DFT results

rhombohedral perovskite LaMnO₃, no spin | PBE+U (remark: doubtful: it includes the strain energy of another functional's geometry) | total energy relative to the ferromagnetically initialized calculation: 2848 meV per Mn atom
tetragonal Mg₂SnSiN₄ in I4̄ | PET-OMAD-S (machine-learned potential) | cell volume per atom: 12 A^3/atom
GeSi2N4 in Pm | RPBE | conduction-band effective mass: 0.42 m₀
rhombohedral SbInNi₂O₆ in R3 | GGA-PBEsol | maximum site-projected spin moment: 1.379 μB; vs measured: ordered moment 1.89 μB (trigonal corundum-related Ni3TeO6 type, for Ni, 1.7 K, neutron powder diffraction)
cubic TiNbRuAl in F4̄3m, at 10 GPa | GGA-PBE | unit-cell parameter a: 6.223 Å | mass per unit volume: 7.408 g/cm³ | average nearest-neighbour interatomic distance: 2.695 Å | minimum first-shell coordination distance d_min of Ti: 2.695 Å | longest Ti bond length in the first coordination shell: 2.695 Å | relative volume variation: -5.194 %
SnSe, two-dimensional crystal | GGA-PBE (remark: doubtful: the cell's symmetry or starting geometry may have kept it from a lower structure) | VBM depth below vacuum: 4.2 eV
c-HfO₂ | DFT-LDA | ΔE_f: -4.0 eV/atom; vs measured: HfO2 (monoclinic, P21/c): formation enthalpy -1113 kJ/mol (298 K)
Ge5SiN8 in I-4 | GGA-PBEsol | computed E_g (direct): 2.002 eV